Calculated properties

Compound	Symmetry	System	Theory	Result	observed
trigonal TiO₂ (titanium oxide)	P3₂21, #154	under biaxial strain of +1.2% in the (112̄0) plane	r2SCAN	mean electron effective mass 1.20 electron masses	unstrained TiO2 (anatase, I41/amd): electron mass = 1 m_e (approximate)
monoclinic CsH₂PO₄	P2₁/m, #11	strained +3.38% in shear between [001] and [010]	SevenNet-0 (machine-learned potential)	energy relative to the unstrained cell -1.568 meV/atom; shear stress 0.002 GPa	-
cubic Ru₂AlO₄ (ruthenium aluminum oxide)	Fd3̄m, #227	-	PBEsol	formation energy -1.29 eV per atom	-
Cd5HgSe6	P-3m1	-	HSE06	calculated band gap 0.00 eV	-
monoclinic CaFe₂SiO₆	Cc, #9	-	PBE+U	net magnetic moment 0.00 μB per atom	-
tetragonal Ru-Co-Al compound RuCoAl₂	P4/mmm, #123	-	SevenNet-0 (machine-learned potential)	elastic constant C44 72.99 GPa; Poisson's ratio (Hill average) 0.369; longitudinal speed of sound in a polycrystal 6.194 km/s; transverse speed of sound in a polycrystal 2.823 km/s; elastic Debye temperature 406.2 K	-
delafossite CuGaO₂	-	-	r2SCAN	density 6.251 g/cm³; mean distance to the nearest neighbour 1.890 Å; lattice constant a 2.974 Å; lattice constant c 17.19 Å; mean distance from the Ga site to its 6 nearest neighbours 1.992 Å	density = 6.034 g/cm³ (X-ray), a = 2.97, c = 17.17 Å (3-layer polytype, powder)
CuGaSeTe	-	sheet	PBEsol	mean distance to the nearest neighbour 2.417 Å; height between the outermost atoms 4.049 Å; lattice constant a 3.962 Å; mean distance from the Cu site to its 4 nearest neighbours 2.330 Å	-
Ga4TeSeS2	P3m1	-	GW (G₀W₀@PBE)	calculated band gap 1.08 eV	-
cubic Mg₃BiH₃ (magnesium bismuth hydride)	Pm3̄m, #221	-	PET-MAD-S 1.6 (machine-learned potential)	longitudinal speed of sound in a polycrystal 4.723 km/s; transverse speed of sound in a polycrystal 2.641 km/s; elastic Debye temperature 313.7 K	-
rhombohedral Li₈PbO₆ (lithium lead oxide)	R3̄, #148	strained +6.75% in shear between [11̄00] and [0001]	PBE+D3	hole mass (harmonic mean over directions) 2.126 m_e	-
monoclinic WGeSiO₆	P2, #3	under biaxial strain of +0.8% in the (010) plane	rev-vdW-DF2	energy relative to the unstrained cell 0.476 meV/atom; mean in-plane stress, positive in tension 0.685 GPa	-
trigonal InAgB₂C₂	P3̄m1, #164	-	r2SCAN	density of states within about 0.2 eV of the Fermi level 0.176 states/eV per atom	-
rhombohedral TiAl₃O₆ (titanium aluminum oxide)	R3, #146	under biaxial strain of +1.5% in the (0001) plane	MACE-MPA-0 (machine-learned potential)	volume 9.3 Å³ per atom	-
monoclinic Sn₅S₃Se₇	Cm, #8	strained +2.25% in shear between [010] and [100]	PBEsol+D3(BJ)	calculated band gap 0.45 eV	-
HT-clinoenstatite MgSiO₃	-	under biaxial strain of +0.75% in the (001) plane	rigid-ion Morse (force field)	energy relative to the unstrained cell 0.559 meV/atom; mean in-plane stress, positive in tension 1.035 GPa	-